First-principles data

HSE06 gives Sc2RuNi in P4/mmm (at 5 GPa) a volume of 15.5 Å³ per atom.
LDA predicts that B4Mo2Ti in Immm has a volume of 9.2 Å³ per atom.
PBEsol gives Cl6MgSbTl in P312 a volume of 29.6 Å³ per atom.
HSEsol predicts that NScZr in P-6m2 has a volume of 15.5 Å³ per atom.
vdW-DF3-opt1 gives Cl2FY in P6_3/mmc a volume of 20.7 Å³ per atom.
Measurements on InP (F-43m) find a volume of 25.27 Å³/atom (diffraction). r2SCAN gives zinc-blende InP in F-43m a volume of 25.8 Å³ per atom.
optB88-vdW gives Ca4N2HCl in R-3m a volume of 17.2 Å³ per atom.
HISS predicts that AuCa2 in Cmce (uniaxial strain ∥ [100]: -0.5%) has a volume of 35.0 Å³ per atom.
PBEsol gives Mg2Cd2BeSe5 in Imm2 a volume of 24.8 Å³ per atom.
r2SCANh+SOC predicts that BaBeCaSb2 in Cmc2_1 has a volume of 30.1 Å³ per atom.
As measured, Ba2BiSb2 (Immm) has a volume of 36.55 Å³/atom (293 K, diffraction). PBEsol gives Ba2BiSb2 in Immm a volume of 35.5 Å³ per atom.
Experiment gives unstrained GeMgO3 (C2/c) a volume of 10.88 Å³/atom (293 K, diffraction). rigid-ion Morse (force field) gives post-perovskite GeMgO3 ((100) plane strained biaxially by +0.5%) a volume of 9.5 Å³ per atom.